DFT results

a (10-10)-oriented trigonal NiCu2Al3 surface (space group P-3m1) (3.6 Å thick film) was studied in revPBE, where its D(E) averaged from about 0.2 eV below to about 0.2 eV above E_F equals 0.476 states/eV per atom.
Within PBEsol, a (11-20)-oriented hexagonal HfWN2 surface (space group P-6m2) (5.8 Å thick film) is found to have a surface energy per unit area of 2.70 J m-2.
Within r2SCAN+D4, c-BP is found to have a mean atomic volume of 11.5 A^3/atom. Experimentally, it has a volume of 11.68 Å³/atom (diffraction).
Within PBE+D3(BJ), P replacing Se (next to 1 Sn and 2 Ti) in monoclinic TiSnSe4 (space group P2/m) (1-in-16 replacement) is found to have a ΔE_sub of 1.27 eV.
Within PET-OMAD-S (machine-learned potential), a neutral Li interstitial in graphite (C) (space group P63/mmc) (48-atom cell, from the pure elements) (remark: doubtful: it includes the strain energy of another functional's geometry) is found to have an E_f of -0.52 eV.
The (110) surface of CsCl-type LiPd (space group Pm-3m) (6.2 Å film) was studied in PBE, where its surface energy per unit area equals 1.05 J m-2.
Within r2SCAN, a (11-20)-oriented rhombohedral NaMoO2 surface (space group R-3m) (5.7 Å thick film) is found to have an E_vac − E_CBM of 1.83 eV.
tetragonal Ga3NAs2 (space group I-4m2) was studied in PBE, where its mean atomic volume equals 19.2 A^3/atom.
a (001)-oriented α-Fe surface (9.8 Å thick film) was studied in MEAM (force field), where its surface energy per unit area equals 2.51 J m-2. Experimentally, Fe (δ, Im-3m) has a mean surface energy of 2.22 J/m² (high temperature, printed temperature unit doubtful).
Within LDA, monoclinic Al5GaAs2Sb4 (space group C2) is found to have a unit cell dimension a of 5.962 Å, a cell length b of 17.88 Å and a lattice constant c of 5.961 Å.
a (001)-oriented tetragonal SnF2 surface (space group P4_12_12) (6.3 Å thick film) was studied in HSE06@PBE, where its theoretical minimum direct band gap equals 4.166 eV.
a (100)-oriented monoclinic NaN3 surface (space group C2/m) (17.7 Å thick film) was studied in LDA (remark: doubtful: it includes the strain energy of another functional's geometry), where its surface energy per unit area equals 0.26 J m-2.
Pb4SnTe5 (space group R-3m) was studied in r2SCAN, where its formation energy from the elements equals -0.46 eV atom⁻¹.
orthorhombic FeCoB2 (space group Pmc2_1) was studied in PBEsol, where its mean atomic volume equals 7.6 A^3/atom.
a (11-20)-oriented trigonal SnSi5 surface (space group P3m1) (6.0 Å thick hydrogen-passivated film) was studied in PBEsol, where its E_vac − E_VBM equals 4.80 eV.
The (100) surface of TiO2(B) (space group C2/m) (11.5 Å film) was studied in LDA, where its E_vac − E_VBM equals 7.82 eV. Experiment gives TiO2 (anatase, I41/amd) an ionisation energy of 7.3 eV (valence band maximum relative to vacuum).
Within HSE06@PBE, a free-standing 2D crystal of monoclinic WMoTe4 (space group C2/m) (2-layer) is found to have a theoretical VBM–CBM gap of 1.45 eV.
α-Ga2O3 (space group R-3c) was studied in revPBE, where its theoretical VBM–CBM gap equals 2.91 eV. In experiments on it, the band gap is 5.1 eV (α, corundum).
Within PBE, a (0001)-oriented slab of Rh2S3 (ca. 8 Å thick, outermost rhodium exchanged for iridium) is found to have an E_vac − E_CBM of 5.11 eV.
a (110)-oriented GaP surface (7.8 Å thick film) was studied in HSE06@PBE, where its E_vac − E_VBM equals 5.82 eV. In experiments on the (110) surface of GaP (F-43m), the ionisation energy is 6.01 eV ((110) face).
Within r2SCAN, a neutral In monovacancy in rhombohedral InGaO3 (space group R3c) (40-atom simulation cell) is found to have a net magnetic moment of the simulation cell (spin only) of 3 μB and a largest on-site spin moment of 0.510 μB.
Within LDA (VWN), monoclinic BiSbSeTe2 (space group Pm) is found to have a theoretical highest occupied to lowest unoccupied eigenvalue gap of 0.085 eV.
hexagonal CuO (space group P6_3mc) was studied in MACE-MPA-0 (machine-learned potential) (remark: doubtful: it relaxed to a cell whose proportions differ from the given one's by over 8%), where its mean atomic volume equals 11.5 A^3/atom. In experiments on CuO (C2/c), the volume is 10.13 Å³/atom (diffraction).
Within PBE, a neutral Ni monovacancy in trigonal PdNi2 (space group P-3m1) (27-atom simulation cell) is found to have a D(E) averaged from about 0.4 eV below to about 0.4 eV above E_F of 1.490 states/eV per atom, a near-E_F spin polarization of -65.25 %, a net magnetic moment of the simulation cell (spin only) of 14.67 μB and a largest on-site spin moment of 0.805 μB.
orthorhombic NiGe (space group Pnma) was studied in WC (remark: doubtful: it includes the strain energy of another functional's geometry), where its formation energy from the elements equals -0.30 eV atom⁻¹.
The (100) surface of AgInSe2 (space group P4/nmm) (7.9 Å film) was studied in WC, where its theoretical minimum direct band gap equals 0.354 eV. Measurements on bulk AgInSe2 (I-42d) find a band gap of 1.2 eV (powder, optical band gap).
The (100) surface of CaFe2P2 (space group I4/mmm) (5.7 Å film) was studied in PBEsol, where its D(E) averaged from about 0.2 eV below to about 0.2 eV above E_F equals 0.861 states/eV per atom, its near-E_F spin polarization equals -31.78 % and its largest on-site spin moment equals 0.841 μB.
Within r2SCAN, rhombohedral LiWO3 (space group R-3c) is found to have a D(E) averaged from about 0.4 eV below to about 0.4 eV above E_F of 0.280 states/eV per atom.
Neutral antisite In on the Zn sublattice in defect chalcopyrite ZnIn2Se4 (35-atom simulation cell) was studied in PBEsol, where its average outward relaxation of the first-neighbor shell around the defect equals 0.158 Å and its largest host-atom relaxation distance equals 0.160 Å.
A neutral Ni vacancy (site 1 of 2) in NbNi3 (space group Pmmn) (32-atom cell, Ni-rich) was studied in MACE-MPA-0 (machine-learned potential), where its E_f equals 1.72 eV.
W replacing Nb (next to 6 C) in hexagonal Nb4C3N (space group P-6m2) (dopant: W, 12.5%) was studied in r2SCAN, where its D(E) averaged from about 0.4 eV below to about 0.4 eV above E_F equals 0.569 states/eV per atom.
Within r2SCAN, a (11-20)-oriented trigonal C2Si surface (space group P3m1) (4.4 Å thick film) is found to have an E_vac − E_CBM of 4.93 eV.